DFT results

Mo2N (space group R-3m) was studied in vdW-DF3-opt1 (remark: without LO-TO splitting), where its ω_max(Γ) equals 626 cm^-1. BaSnO3 (space group C2/m) was studied in r²SCAN, where its V/N equals 16.7 Å³/atom. In experiments on BaSnO3 (Pm-3m), the volume is 13.87 Å³/atom (diffraction). Cs2SF4Cl2 (space group I4/m) was studied in r²SCAN, where its calculated density equals 2.936 g/cc, its nearest-neighbor distance averaged over all atoms equals 2.221 angstrom, its unit-cell parameter a equals 7.204 angstrom, its lattice constant c equals 9.696 angstrom and its mean distance between the sulfur site and the 4 closest atoms equals 1.823 angstrom. ZrTiSe2Te2 (space group P3m1) was studied in rVV10, where its DOS within ~0.2 eV of EF equals 0.381 states/eV per atom. GaAl6Sb3As4 (space group C2/m) was studied in r²SCAN, where its unit-cell parameter a equals 12.83 angstrom, its unit-cell parameter b equals 3.793 angstrom, its lattice constant c equals 11.87 angstrom, its calculated density equals 5.161 g/cc, its nearest-neighbor distance averaged over all atoms equals 2.633 angstrom and its β (conventional cell) equals 93.03 deg. AgO (space group P42/mmc) was studied in r²SCAN, where its DOS within ~0.2 eV of EF equals 0.426 states/eV per atom, its average Fermi velocity equals 3.696 10⁵ m/s, its GH equals 7.86 GPa, its aggregate Young's modulus Y (VRH) equals 23.07 GPa, its elastic stiffness c11 equals 140.0 GPa and its elastic stiffness c12 equals 83.09 GPa. Within GGA-PBEsol, Ba2HgO2Br2 (space group C2/m) (-1.2% uniaxial strain along [001]) is found to have a V/N of 25.4 Å³/atom. Within DFT-LDA, Sc2S3 (space group R-3c) is found to have a computed VBM–CBM gap of 1.32 eV. Experimentally, Sc2S3 (Fddd) has a band gap of 2.53 eV (powder, diffuse reflection spectroscopy). NbTaSnSe6 (space group P3m1) was studied in HSE, where its computed VBM–CBM gap equals 0.00 eV. Mg6Hf2ZrIn3 (space group C2/m) was studied in HSE12s, where its computed VBM–CBM gap equals 0.00 eV. Within r²SCAN, Mg2AgAu4 (space group I4/mmm) is found to have a formation energy per atom of -0.34 eV/atom. Within DFT-LDA, Li2AgBiBr6 (space group R3) (+2% biaxial strain in the (0001) plane) is found to have a computed lowest direct bandgap of 2.575 eV.